Calculated properties

| Crystal | Space group | System | Functional | Remark | Result | observed |
|---|---|---|---|---|---|---|
| Si3Ge2Sn | P1 | - | HSE06 hybrid DFT | - | calculated largest gap near E_F 0.464 eV; calculated energy gap between occupied and unoccupied states 0.464 eV | - |
| chalcopyrite ZnGeAs2 | - | Si substitutional on Ge, 1 in 10 | TASK | - | calculated largest gap near E_F 1.198 eV; calculated energy gap between occupied and unoccupied states 1.198 eV | undoped ZnGeAs2 (I-42d): band gap 1.15 eV |
| SrAl2As2 (strontium aluminum arsenide) | R-3m | - | PBEsol0 | - | calculated largest gap near E_F 1.137 eV; calculated energy gap between occupied and unoccupied states 1.137 eV | - |
| Cd7HgSe7Te | Cm | neutral Cd vacancy defect (site 2 of 7), 32-atom cell | HSE06 hybrid DFT | - | calculated largest gap near E_F 1.156 eV; calculated energy gap between occupied and unoccupied states 0.000 eV | - |
| YLuO3 (yttrium lutetium oxide) | Cm | Zr substitutional on Lu (site 2 of 3), 1 in 6 | DD-r²SCANH | - | calculated largest gap near E_F 4.391 eV; calculated energy gap between occupied and unoccupied states 2.200 eV; net spin magnetic moment per cell 1 μ_B; largest atomic spin magnetic moment 0.431 μ_B | - |
| K2LiBO3 | C2 | Hg substitutional on B, 1 in 4 | DD-r²SCANH | doubtful | calculated largest gap near E_F 4.936 eV | - |
| BaMg2SbBi | P3m1 | P substitutional on Sb, 1 in 9 | DD-RSH-CAM | - | calculated largest gap near E_F 1.265 eV; calculated energy gap between occupied and unoccupied states 1.265 eV | - |
| Ti2SnPtS8 (titanium tin platinum sulfide) | P3m1 | - | SOGGA11-X | - | calculated largest gap near E_F 2.610 eV; calculated energy gap between occupied and unoccupied states 2.610 eV | - |
| Li2TlMnBr6 (lithium thallium manganese bromide) | P-1 | - | WC | - | calculated largest gap near E_F 0.713 eV; calculated energy gap between occupied and unoccupied states 0.000 eV | - |
| Bi2Se2ClI | P3m1 | - | DD-r²SCANH | - | calculated largest gap near E_F 1.786 eV; calculated energy gap between occupied and unoccupied states 1.786 eV | - |
| Cs4Cl3Br | Pm-3m | neutral antisite Br on the Cl sublattice, 32-atom cell | DSH | - | calculated largest gap near E_F 8.093 eV; calculated energy gap between occupied and unoccupied states 8.093 eV | - |
| HfSn3SSe7 | P3m1 | - | HSE06+D3(BJ) | - | calculated largest gap near E_F 1.192 eV; calculated energy gap between occupied and unoccupied states 1.192 eV | - |
| WZ InP | - | Au substitutional on In, 1 in 18 | HSE06 hybrid DFT | - | calculated largest gap near E_F 1.010 eV; calculated energy gap between occupied and unoccupied states 0.000 eV | InP (P63mc): band gap 1.42 eV (nanostructure, 300 K, photoluminescence) |
| trirutile Ta2VO6 | - | Mo substitutional on vanadium, 1 in 4 | r2SCAN meta-GGA | not the ground state | calculated largest gap near E_F 0.301 eV; calculated energy gap between occupied and unoccupied states 0.301 eV | - |
| Sc2InAl2N5 | Imm2 | - | HSE06 hybrid DFT | - | calculated largest gap near E_F 2.553 eV; calculated energy gap between occupied and unoccupied states 2.553 eV | - |
| PNO | P32 | - | HISS | - | calculated largest gap near E_F 8.055 eV; calculated energy gap between occupied and unoccupied states 8.055 eV | - |